Calculations on the neutral V_S defect (site 3 of 4) in a sheet of Mo3S4Te2 (periodic cell with 27 atoms) with DFT-HSE06 yield a computed widest DOS gap near the Fermi level E_F of 1.156 eV and a computed electronic gap between occupied and empty levels of 1.156 eV.
Calculations on the F_O defect in ZnCr2O4 (zinc chromite) (No. 141) (sublattice concentration 1/16) with DFT-r2SCAN yield a computed widest DOS gap near the Fermi level E_F of 1.619 eV and a computed electronic gap between occupied and empty levels of 0.000 eV.
Calculations on α-Si3N4 (P31c) with HSE06@PBE yield a computed widest DOS gap near the Fermi level E_F of 6.098 eV and a computed electronic gap between occupied and empty levels of 6.098 eV. Experiment gives it an optical gap of 5.6 eV (powder, diffuse reflectance edge).
With PBE0, we obtain for the neutral He_i defect in Al2Sc3N5 (No. 12) (periodic cell with 30 atoms) a computed widest DOS gap near the Fermi level E_F of 2.553 eV and a computed electronic gap between occupied and empty levels of 2.553 eV.
With DFT-PBEsol, we obtain for In2Sc3N5 (No. 12) a computed widest DOS gap near the Fermi level E_F of 1.516 eV and a computed electronic gap between occupied and empty levels of 1.516 eV.
Calculations on Sn2GeSiO8 (No. 44) with DFT-PBEsol yield a computed widest DOS gap near the Fermi level E_F of 1.741 eV and a computed electronic gap between occupied and empty levels of 1.741 eV.
Calculations on GeSiO4 (No. 65) with DFT-HSE06 yield a computed widest DOS gap near the Fermi level E_F of 4.706 eV and a computed electronic gap between occupied and empty levels of 4.706 eV.
Calculations on the neutral V_Ti defect in Ti2ZrHfO8 (No. 21) (periodic cell with 36 atoms) with DFT-HSE06 (remark: doubtful) yield a computed widest DOS gap near the Fermi level E_F of 2.609 eV.
Calculations on the neutral V_O defect (site 3 of 5) in coesite (silicon(IV) oxide) (No. 15) (periodic cell with 24 atoms) with HSE06@PBE yield a computed widest DOS gap near the Fermi level E_F of 6.319 eV and a computed electronic gap between occupied and empty levels of 6.319 eV. Experiment gives undoped SiO2 (phase not stated) a band gap of 9.0 eV (300 K).
Calculations on cubic strontium titanium trioxide (No. 221) with r2SCAN+rVV10 yield a computed widest DOS gap near the Fermi level E_F of 2.271 eV and a computed electronic gap between occupied and empty levels of 2.271 eV. As measured, SrTiO3 (Pm-3m) has a band gap of 3.3 eV (perovskite).
With DFT-HSE06, we obtain for AlNaCs2Cl6 (No. 225) a computed widest DOS gap near the Fermi level E_F of 5.604 eV and a computed electronic gap between occupied and empty levels of 5.604 eV.
With HSEsol, we obtain for the neutral V_S defect (next to 3 Ga) in Ga3InSe2S2 (No. 156) (periodic cell with 32 atoms) (remark: doubtful) a computed widest DOS gap near the Fermi level E_F of 0.715 eV.
With r2SCAN0, we obtain for zinc-blende cadmium(II) selenide (No. 216) a computed widest DOS gap near the Fermi level E_F of 2.495 eV and a computed electronic gap between occupied and empty levels of 2.495 eV. As measured, CdSe (F-43m) has a band gap of 1.7 eV (sphalerite, 300 K, direct).
Calculations on the Ge_Sb defect (site 1 of 2) in a sheet of Bi2Sb2S3Te3 (sublattice concentration 1/4) with DFT-PBE (remark: doubtful: the moment doesn't fit the electron count, so bands are partly filled on this k-mesh) yield a computed widest DOS gap near the Fermi level E_F of 0.434 eV and a computed electronic gap between occupied and empty levels of 0.000 eV.
With PBE0@PBE, we obtain for the neutral V_O defect in zincite (zinc monoxide) (periodic cell with 36 atoms) a computed widest DOS gap near the Fermi level E_F of 3.227 eV and a computed electronic gap between occupied and empty levels of 3.227 eV. In the lab, undoped ZnO (P63mc) shows a band gap of 3.2 eV (bulk).
With r2SCAN+rVV10, we obtain for alpha-germanium(II) sulfide (ε_biaxial = +1.2%, strain plane (100)) a computed widest DOS gap near the Fermi level E_F of 1.498 eV and a computed electronic gap between occupied and empty levels of 1.498 eV. Measurements on unstrained GeS (orthorhombic layered alpha-GeS, Pnma) find a band gap of 1.69 eV (0 K, optical absorption).